Calculated properties

| compound | space group | method | remark | maximum zone-center phonon frequency (no LO-TO splitting) [cm^-1] | experimental value |
|---|---|---|---|---|---|
| Mg2GeO4 | P-3m1 | rigid-ion Morse (force field) | without LO-TO splitting | 883 | Mg2GeO4 (Fd-3m): highest zone-centre phonon = 777 cm⁻¹ (powder, Raman) |
| PbSiS4 | P-4m2 | r2SCAN+rVV10 | without LO-TO splitting | 570 | - |
| ordered Sb0.5As1.5Ga | P3m1 | DFT (r2SCAN) | without LO-TO splitting | 277 | - |
| MoO3 | Ama2 | PBE+D3(BJ) | without LO-TO splitting | 966 | MoO3 (Pnma): highest zone-centre phonon = 1000 cm⁻¹ (298 K, b_u Mo-O1 stretch, infrared spectroscopy) |